Task: estimate the r2SCAN+rVV10 result for PbSe4Tl4 (P2_1/c, no. 14).
Answer: volume 30.6 Å³/atom

Task: estimate the r2SCAN result for perovskite neodymium manganite.
Answer: volume 11.8 Å³/atom
In experiments on it, the volume is 11.90 Å³/atom (diffraction).

Q: What does r2SCAN give for Ga4IrNiSc (P4/mmm, no. 123)?
A: The volume is 15.1 Å³/atom.

Q: What does r2SCAN+U give for Mn2F5 (C2/c)?
A: The volume is 13.0 Å³/atom.

Task: estimate the r2SCAN result for CuS6Zr3 (Cm, no. 8).
Answer: volume 20.8 Å³/atom

Q: What does r2SCAN+rVV10 give for TlCuHfTe3 (P21/m)?
A: The volume is 28.9 Å³/atom.

Task: estimate the r2SCAN+rVV10 result for BaHgPb (P6_3/mmc, no. 194).
Answer: volume 34.5 Å³/atom

Q: What does r2SCANh give for AgCsF6Rb (I-4m2, no. 119)?
A: The volume is 19.2 Å³/atom.

Q: What does r2SCAN+U give for F2FeGaO2 (I4_1md, no. 109)?
A: The volume is 10.8 Å³/atom.

Q: What does r2SCANh give for S4SiZn2 (I-42m, no. 121)?
A: The volume is 20.7 Å³/atom.

Q: What does r2SCAN give for Gd5Na2O10Rb3 (P-1, no. 2)?
A: The volume is 16.8 Å³/atom.

Task: estimate the r2SCAN+rVV10 result for behierite (tantalum orthoborate).
Answer: volume 8.8 Å³/atom
When it is measured, the volume is 8.82 Å³/atom (diffraction).

Q: What does r2SCAN give for EuGaIr (Pnma, no. 62)?
A: The volume is 20.0 Å³/atom.

Q: What does HSE06 give for tetragonal lithium metaborate?
A: The volume is 7.1 Å³/atom.
Measurements on LiBO2 (P21/c) find a volume of 9.26 Å³/atom (diffraction).

Task: estimate the r2SCAN+U result for F6Fe2Na (P2, no. 3).
Answer: volume 12.4 Å³/atom

Task: estimate the r2SCAN result for AlGeNaO4 (Cmc2_1, no. 36).
Answer: volume 9.3 Å³/atom